Computed values

When LuF3 (lutetium fluoride) (space group P-3m1) is calculated with GW (G₀W₀@PBE) (remark: doubtful: a single step from semilocal orbitals may not be sound here), the computed E_gap is 7.26 eV.
When Ge5SSe9 (space group P3m1) is calculated with PBE+D3(BJ), the mass density is 5.569 g/cm^3, the average nearest-neighbour interatomic distance is 2.555 Å, the cell length a is 3.578 Å, the unit-cell parameter c is 29.74 Å and the mean distance d_avg of the 6 nearest atoms from the Ge site is 2.558 Å.
We ran MACE-MPA-0 (machine-learned potential) on InAlO2 (space group P4/mmm) (remark: doubtful: it includes the strain energy of another functional's geometry) and found that its ΔE_f is -1.63 eV/atom.
When ScGeSe2I (space group I-4m2) is calculated with MACE-MPA-0 (machine-learned potential), the ΔE_f is -0.83 eV/atom.
We ran DFT (LDA) on Sc2InN3 (scandium indium nitride) (space group P-3m1) and found that its cell volume per atom is 11.4 Å3/atom.
When ZrCr3B2 (zirconium chromium boride) (space group P6/mmm) is calculated with PET-OMat-S (machine-learned potential), the elastic stiffness constant C44 is 127.4 GPa.
We ran DFT-PBEsol on an ultrathin sheet of PbBi2Se4 (lead bismuth selenide) (uniaxially strained in-plane by +3%, normal to a shortest lattice vector, remaining dimensions unchanged) and found that its computed smallest valence-to-conduction band gap at the same k-point is 1.024 eV.
When In6AlAs4Sb3 (space group R3m) ((0001) plane strained biaxially by +1%) is calculated with DFT-PBE, the cell volume per atom is 32.1 Å3/atom.
We ran DFT-PBE on SrSnO3 (strontium tin oxide) (space group Imma) and found that its maximum distance from O to its first-shell neighbors is 2.093 Å.
When Pd2PtCo3O6 (palladium platinum cobalt oxide) (space group C2/m) (P = 2.5 GPa) is calculated with PET-OMAD-S (machine-learned potential), the cell volume per atom is 10.0 Å3/atom.
We ran DFT (LDA) on the Ti-Pt-Cu-Al compound Ti3Pt2CuAl6 (space group Imm2) (+3% (010) biaxial strain, out-of-plane dimension fixed) and found that its electronic DOS in a window of about ±0.4 eV centered on the Fermi energy is 0.557 states/eV per atom, its total energy per atom referenced to zero strain is 25.26 meV/atom and its mean in-plane stress σ_∥ (positive = tensile) is 8.701 GPa.
We ran DFT-r2SCAN on Rb2V2Ga2O7 (rubidium vanadium gallium oxide) (space group Imm2) and found that its highest spin magnetic moment among all atomic sites is 1.690 Bohr magnetons.
When In2NP (space group P3m1) ((10-10) plane strained biaxially by +0.8%) is calculated with DFT-PBEsol, the cell volume per atom is 20.3 Å3/atom.
When Mn6Cu2CO (space group P4/mmm) is calculated with MACE-MPA-0 (machine-learned potential), the bulk modulus B is 82 GPa.
When the Co-Pt-Pd compound Co2PtPd (space group Pmmm) is calculated with SevenNet-0 (machine-learned potential), the lowest Γ-point phonon frequency excluding acoustic modes (imaginary reported as negative) is 64.56 cm⁻¹.
We ran DFT-PBE on HfSiO4 (space group F-43m) ((111) plane strained biaxially by +1%) (remark: without LO-TO splitting) and found that its maximum zone-center phonon frequency (no LO-TO splitting) is 1043 cm⁻¹. Experiment gives unstrained HfSiO4 (I41/amd) a highest zone-centre phonon of 1018 cm⁻¹ (Raman spectroscopy).
When ordered HgTe0.25Se0.75 (space group P-43m) is calculated with PET-OMat-S (machine-learned potential) (remark: without LO-TO splitting), the maximum zone-center phonon frequency (no LO-TO splitting) is 146 cm⁻¹.
We ran DFT-r2SCAN on layered hexagonal AlN ((10-10) plane strained biaxially by +0.75%) (remark: without LO-TO splitting) and found that its maximum zone-center phonon frequency (no LO-TO splitting) is 705 cm⁻¹. Experiment gives AlN (F-43m) a highest zone-centre phonon of 646 cm⁻¹ (film, infrared spectroscopic ellipsometry).
We ran DFT-PBE on InAlO3 (indium aluminum oxide) (space group C2/m) (remark: doubtful: it includes the strain energy of another functional's geometry) and found that its ΔE_f is -2.13 eV/atom.
When FeMg3S8 (iron magnesium sulfide) (space group R-3) ((11-20) plane strained biaxially by -3%) is calculated with PET-OMat-S (machine-learned potential), the total energy per atom referenced to zero strain is 15.53 meV/atom and the mean in-plane stress σ_∥ (positive = tensile) is -4.948 GPa.
When Cu3GaN (copper gallium nitride) (space group Pm-3m) is calculated with DFT (LDA), the electronic DOS in a window of about ±0.2 eV centered on the Fermi energy is 0.369 states/eV per atom.
We ran GFN1-xTB (tight binding) on ordered Sn0.25Si0.75C (space group P-43m) (ε_[111] = +0.8%, uniaxial) and found that its computed E_gap is 2.08 eV.
When Si3Ge5 (space group P3m1) is calculated with PET-OMat-S (machine-learned potential), the cell volume per atom is 22.4 Å3/atom.
When InGa3N4 (space group P3m1) (-3% uniaxial strain along [0001]) is calculated with GW (G₀W₀@PBE), the computed E_gap is 1.75 eV. In the lab, In0.25Ga0.75N (alloy, wurtzite, P63mc) shows a band gap of 2.71 eV (film, spectroscopic ellipsometry).
When VSi2 (space group I4/mmm) is calculated with MACE-MPA-0 (machine-learned potential), the cell volume per atom is 12.7 Å3/atom. Measurements on VSi2 (P6422) find a volume of 12.82 Å³/atom (diffraction).
When Pt3Se4Te2 (space group P-3m1) is calculated with DFT (LDA) (remark: doubtful: it includes the strain energy of another functional's geometry), the ΔE_f is -0.37 eV/atom.
When CdMn3Te4 (space group R3m) (+0.8% biaxial strain in the (0001) plane) is calculated with SevenNet-0 (machine-learned potential), the total energy per atom referenced to zero strain is 0.628 meV/atom and the mean in-plane stress σ_∥ (positive = tensile) is 0.386 GPa.
We ran DFT-PBEsol on GaIn2BN4 (space group Pm) and found that its computed E_gap is 0.43 eV.
We ran GFN1-xTB (tight binding) on wurtzite BAs (space group P63mc) and found that its cell volume per atom is 13.1 Å3/atom. When BAs (F-43m) is measured, the volume is 13.63 Å³/atom (diffraction).
We ran DFT-PBE on ScInN2 (space group P4/nmm) and found that its electron effective mass is 0.32 m_0.
We ran DFT-PBE on BaMgTe2O7 (space group Ama2) (+3% strain along the [100] axis, no transverse cell relaxation) and found that its electron effective mass is 1.19 m_0.
When Cd3MgZn2O6 (cadmium magnesium zinc oxide) (space group P31m) is calculated with r2SCAN+D3(BJ)-ATM, the orientationally averaged effective hole mass (harmonic average) is 0.553 m_0.